Computed values

HSE06 gives Li$_2$CdSiSe$_4$ (I$\bar{4}$, tetragonal) (-2.4% uniaxial strain along [100], other dimensions held) a lowest optical phonon at the zone centre (negative if imaginary) of 58.99 cm⁻¹.

PBEsol gives Zn$_2$PAt (I$\bar{4}$2d, tetragonal) a lowest optical phonon at the zone centre (negative if imaginary) of 45.39 cm⁻¹.

Stillinger-Weber (force field) gives Cd$_3$Hg$_2$S$_4$Te (Imm2, orthorhombic) (+1.5% biaxial strain in the (100) plane) a lowest optical phonon at the zone centre (negative if imaginary) of 43.47 cm⁻¹.

LDA predicts that 1T-titanium disulfide has a lowest optical phonon at the zone centre (negative if imaginary) of 183.9 cm⁻¹.

PET-OMAD-S (machine-learned potential) gives Rb$_3$TeF (Pm$\bar{3}$m, cubic) (+3% biaxial strain in the (001) plane) a lowest optical phonon at the zone centre (negative if imaginary) of 39.46 cm⁻¹.

r2SCAN gives magnesium azide (Fddd, orthorhombic) a lowest optical phonon at the zone centre (negative if imaginary) of 25.85 cm⁻¹, a mean electronic relative permittivity of 2.267 and a long-wavelength refractive index (mean over directions) of 1.506.

PBEsol gives CaPbScIn (F$\bar{4}$3m, cubic) a lowest optical phonon at the zone centre (negative if imaginary) of 97.18 cm⁻¹.

PBEsol gives CoPdAgIn (Pmmm, orthorhombic) (+1.5% shear strain between [001] and [010]) (remark: doubtful: it relaxed to a cell whose proportions differ from the given one's by over 8%) a lowest optical phonon at the zone centre (negative if imaginary) of 81.55 cm⁻¹.

r2SCAN predicts that In$_3$AlAs$_2$P$_2$ (P3m1, trigonal) has a lowest optical phonon at the zone centre (negative if imaginary) of 42.81 cm⁻¹.

MACE-MPA-0 (machine-learned potential) gives LaCu$_2$Sn$_3$ (P6/mmm, hexagonal) (on the lattice of LaCu2Ga3) a lowest optical phonon at the zone centre (negative if imaginary) of -84.46 cm⁻¹.

When unstrained HfSiO4 (I41/amd) is measured, the thermal conductivity is 13.3 W/(m K) (polycrystal, 97.6% dense, 303 K, laser flash and hot disk) and the thermal conductivity is 11 W/(m K) (polycrystal, 295 K). r2SCAN gives hafnium silicate (I4$_1$/amd, tetragonal) (-1.5% biaxial strain in the (001) plane) a lowest optical phonon at the zone centre (negative if imaginary) of 125.6 cm⁻¹, a mean lattice thermal conductivity at 300 K of 21.59 W/(m K), a lattice thermal conductivity across the c axis at 300 K of 21.56 W/(m K), a lattice thermal conductivity along the c axis at 300 K of 21.66 W/(m K) and a mean lattice thermal conductivity at 300 K with a single isotope of each element of 21.74 W/(m K).

PBEsol0+SOC predicts that Mg$_2$Si$_2$PSb$_3$ (C2, monoclinic) has a lowest optical phonon at the zone centre (negative if imaginary) of 60.26 cm⁻¹.

r2SCAN gives Sc$_2$HfAg (P4/mmm, tetragonal) a lowest optical phonon at the zone centre (negative if imaginary) of 89.28 cm⁻¹.

PBEsol predicts that BaLaNO (R3m, rhombohedral) (+1% biaxial strain in the (10-10) plane) has a lowest optical phonon at the zone centre (negative if imaginary) of 51.43 cm⁻¹.

SevenNet-0 (machine-learned potential) gives Pd$_2$PtIn$_3$ (P$\bar{3}$m1, trigonal) a lowest optical phonon at the zone centre (negative if imaginary) of 38.99 cm⁻¹.

PET-OMat-S (machine-learned potential) gives Lu$_2$Ni$_2$GeSi (P$\bar{6}$m2, hexagonal) a lowest optical phonon at the zone centre (negative if imaginary) of -64.72 cm⁻¹.

rigid-ion Morse (force field) predicts that Ca$_2$ZnO$_3$ (Pnma, orthorhombic) has a lowest optical phonon at the zone centre (negative if imaginary) of 71.06 cm⁻¹.

PBEsol gives Pb$_2$CdSnTe$_4$ (P4mm, tetragonal) (-0.8% biaxial strain in the (110) plane) a lowest optical phonon at the zone centre (negative if imaginary) of -29.04 cm⁻¹.

r2SCAN gives Cu$_2$Al (I4/mmm, tetragonal) a lowest optical phonon at the zone centre (negative if imaginary) of 196.6 cm⁻¹.

HSE06 predicts that Ba$_4$SiGeO$_8$ (Pmn2$_1$, orthorhombic) (at 16 GPa) has a lowest optical phonon at the zone centre (negative if imaginary) of 69.25 cm⁻¹.

HSE06 gives ZrNb$_2$Mo (P4/mmm, tetragonal) a lowest optical phonon at the zone centre (negative if imaginary) of 110.7 cm⁻¹.

Stillinger-Weber (force field) gives CdZn$_4$Se$_4$Te (Imm2, orthorhombic) (at 0.5 GPa) a lowest optical phonon at the zone centre (negative if imaginary) of 49.54 cm⁻¹.

WC predicts that YAgF4 (P4/mmm) has a lowest optical phonon at the zone centre (negative if imaginary) of 90.61 cm⁻¹.

PET-OMat-S (machine-learned potential) gives Ru2CuPtO8 (Immm) (-1% biaxial strain in the (100) plane) a lowest optical phonon at the zone centre (negative if imaginary) of 109.8 cm⁻¹.

SevenNet-0 (machine-learned potential) predicts that GaIn2AlN4 (Cmmm) (on the lattice of ScIn2AlN4) has a lowest optical phonon at the zone centre (negative if imaginary) of -236.5 cm⁻¹.

r2SCAN predicts that GeSi5N8 (F-43m) (+0.8% uniaxial strain along [111]) has a lowest optical phonon at the zone centre (negative if imaginary) of 292.0 cm⁻¹, a mean lattice thermal conductivity at 300 K of 76.84 W/(m K), a lattice thermal conductivity across the c axis at 300 K of 76.51 W/(m K), a lattice thermal conductivity along the c axis at 300 K of 77.50 W/(m K) and a mean lattice thermal conductivity at 300 K with a single isotope of each element of 81.70 W/(m K).

rVV10 gives VSnS3Se (P3m1) (on the lattice of VPtS3Se) a lowest optical phonon at the zone centre (negative if imaginary) of 44.77 cm⁻¹.

r2SCAN gives MgBeGe2P4 (I-4) (+2% biaxial strain in the (110) plane, other dimensions held) a lowest optical phonon at the zone centre (negative if imaginary) of 128.7 cm⁻¹.

PET-MAD-S 1.6 (machine-learned potential) gives ScHfZr2N (P4/mmm) a lowest optical phonon at the zone centre (negative if imaginary) of 135.9 cm⁻¹.

PBEsol predicts that V$_2$PtGa (P4/mmm, tetragonal) has a lowest optical phonon at the zone centre (negative if imaginary) of 142.1 cm⁻¹, a resistivity from phonons at 300 K (in the basal plane) of 23.20 μΩ cm, a resistivity from phonons at 300 K (along c) of 47.37 μΩ cm, an electron-phonon coupling constant λ of 0.665 and an electrons' mean free path at 300 K of 3.072 nm.

r2SCAN predicts that HfSi$_4$C$_5$ (P3m1, trigonal) has a lowest optical phonon at the zone centre (negative if imaginary) of 36.99 cm⁻¹, a mean electronic relative permittivity of 8.610 and a long-wavelength refractive index (mean over directions) of 2.934.

SevenNet-0 (machine-learned potential) gives Ba2CrSbSO5 (I4mm) a lowest optical phonon at the zone centre (negative if imaginary) of 43.15 cm⁻¹.